DFT results

Formula	Space group	Method	Volume per atom [Å³ per atom]	experiment
B2 ScAl	-	optB86b-vdW	19.0	-
pyrite-type ruthenium disulfide	No. 205	r2SCAN+rVV10	14.8	volume 14.72 Å³/atom (diffraction)
KBH4	P42/nmc	LDA	10.7	volume 12.01 Å³/atom (diffraction)
green phase BaSm2CuO5	-	HSE06+D3	13.9	volume 14.42 Å³/atom (diffraction)
BaSrTi2O6	Fm-3m	r2SCAN+D4	12.3	-
erbium orthovanadate	No. 141	RPBE	13.7	volume 13.17 Å³/atom (diffraction)
cubic perovskite calcium titanate	-	revPBE	11.9	CaTiO3 (Pnma): volume 11.18 Å³/atom (298 K, diffraction)
antimony telluroiodide	No. 12	rev-vdW-DF2	35.5	volume 34.63 Å³/atom (diffraction)
EuCdGeS4	No. 40	B3LYP	26.1	-
L12 YPt3	No. 221	r2SCAN	17.2	volume 16.93 Å³/atom (diffraction)
cubic spinel cadmium chromite	-	BEEF-vdW	11.9	volume 11.34 Å³/atom (diffraction)
perovskite gadolinium scandate	-	HSE06	12.5	volume 12.47 Å³/atom (diffraction)
bismuth oxyiodate	No. 29	revPBE	16.8	volume 14.96 Å³/atom (296 K, diffraction)
helvine (Be3Mn4Si3O12S)	-	MS2	12.2	volume 12.14 Å³/atom (diffraction)
magnesium antimonide	No. 164	LDA	24.9	volume 26.18 Å³/atom (diffraction)
Cd12Ge17B8O58	No. 81	r2SCAN0	10.9	volume 11.02 Å³/atom (293 K, diffraction)
yttrium iron garnet (YIG)	-	r2SCAN+U	11.9	volume 11.79 Å³/atom (diffraction)
BaCuB2O5	C2	RPBE	14.4	volume 13.04 Å³/atom (diffraction)
Ta5Ge3	No. 140	PBE0	16.4	-
BaFe2Se3	No. 62	rev-vdW-DF2	23.4	volume 25.21 Å³/atom (300 K, diffraction)
CdI2-type titanium ditelluride	-	vdW-DF-cx	25.7	volume 26.76 Å³/atom (diffraction)
rocksalt lithium hydride	-	vdW-DF2	8.2	volume 8.45 Å³/atom (diffraction)
cubic strontium titanate	-	HSE06	11.8	volume 11.91 Å³/atom (diffraction)
hcp erbium	-	BEEF-vdW	30.7	volume 30.50 Å³/atom (43 K, diffraction)
orthorhombic chrome carbide	-	PBEsol	8.5	volume 9.02 Å³/atom (diffraction)
C15 LaRh2	Fd-3m	revPBE	19.3	volume 18.49 Å³/atom (diffraction)
potassium peroxide	No. 64	vdW-DF-cx	18.8	volume 19.10 Å³/atom (diffraction)
Tl4CdI6	No. 128	LDA	33.2	volume 37.19 Å³/atom (293 K, diffraction)
tetragonal lanthanum dicarbide	-	BEEF-vdW	17.3	volume 16.95 Å³/atom (diffraction)
zincblende aluminum phosphide	-	r2SCANh	20.5	-
LaCuOSe	P4/nmm	HSEsol	17.6	volume 18.19 Å³/atom (diffraction)
gold monoselenide	No. 12	PBE	28.4	volume 23.02 Å³/atom (diffraction)